compound & symmetry & functional & remark & volume [Å³/atom] & experimental value \\
\hline
D024 TiNi$_3$ & - & r2SCAN & - & 11.5 & volume 11.67 Å³/atom (diffraction) \\
half-Heusler HfCoSb & - & HSE06+D3 & - & 17.3 & - \\
scheelite HfGeO$_4$ & - & AM05 & - & 10.3 & volume 10.34 Å³/atom (diffraction) \\
orthorhombic CaH$_2$ & - & optB86b-vdW & - & 11.6 & volume 12.25 Å³/atom (150 K, diffraction) \\
GdScS$_3$ & Pnma & r²SCAN+rVV10 & - & 21.3 & volume 21.24 Å³/atom (diffraction) \\
Li$_2$Pd$_3$B & P4$_3$32 & revPBE+D3 & - & 12.3 & volume 12.83 Å³/atom (diffraction) \\
β-Na$_2$S$_2$ & - & SCAN & - & 21.6 & Na2S2 (R-3m): volume 26.23 Å³/atom (diffraction) \\
Ag$_2$GeS$_3$ & Cmc2$_1$ & revPBE & - & 23.8 & volume 22.06 Å³/atom (diffraction) \\
pyrite-type RuO$_2$ & - & LDA & - & 9.1 & RuO2 (P42/mnm): volume 10.46 Å³/atom (diffraction) \\
Cs2CO3 & P21/c & r²SCAN+rVV10 & it relaxed far from the starting structure & 20.3 & volume 21.21 Å³/atom (diffraction) \\
MgGa$_2$S$_4$ & C2/c & PBE0 & - & 21.2 & volume 20.81 Å³/atom (diffraction) \\
beta-NbPt$_3$ & - & r²SCANh & - & 15.5 & volume 15.35 Å³/atom (diffraction) \\
phenacite-type Li$_2$WO$_4$ & - & optB86b-vdW & - & 13.7 & volume 13.61 Å³/atom (diffraction) \\
IrS$_2$ & Pnma & LAK & - & 17.4 & volume 16.54 Å³/atom (diffraction) \\
Gd-211 (BaGd$_2$CuO$_5$) & - & r²SCAN+D3 & - & 13.9 & volume 14.16 Å³/atom (diffraction) \\
hcp Y & P63/mmc & PBEsol, at 300 K with vibrations, on the crystal relaxed again in that & - & 31.5 & volume 33.18 Å³/atom (diffraction) \\
NaSmP$_2$S$_6$ & P2$_1$/c & AM05 & - & 22.3 & volume 21.80 Å³/atom (diffraction) \\
K$_2$Mn(SO$_4$)$_2$·2H$_2$O & P-1 & r²SCAN+D3 & D3 may have made this false & 11.7 & volume 11.94 Å³/atom (diffraction) \\
weissbergite (TlSbS$_2$) & - & r2SCAN & - & 28.0 & volume 26.66 Å³/atom (diffraction) \\
Na$_2$Te & Fm-3m & rVV10 & - & 32.4 & volume 32.60 Å³/atom (diffraction) \\
Ti$_2$GaN MAX phase & - & BLYP & - & 13.6 & - \\
B2 TiRu & Pm-3m & RPBE & - & 14.9 & volume 14.42 Å³/atom (diffraction) \\
CsDyZnTe$_3$ & Cmcm & HSEsol & - & 35.3 & volume 35.46 Å³/atom (153 K, diffraction) \\
Co$_2$SiO$_4$ & Pnma & vdW-DF-cx & - & 10.1 & volume 10.54 Å³/atom (diffraction) \\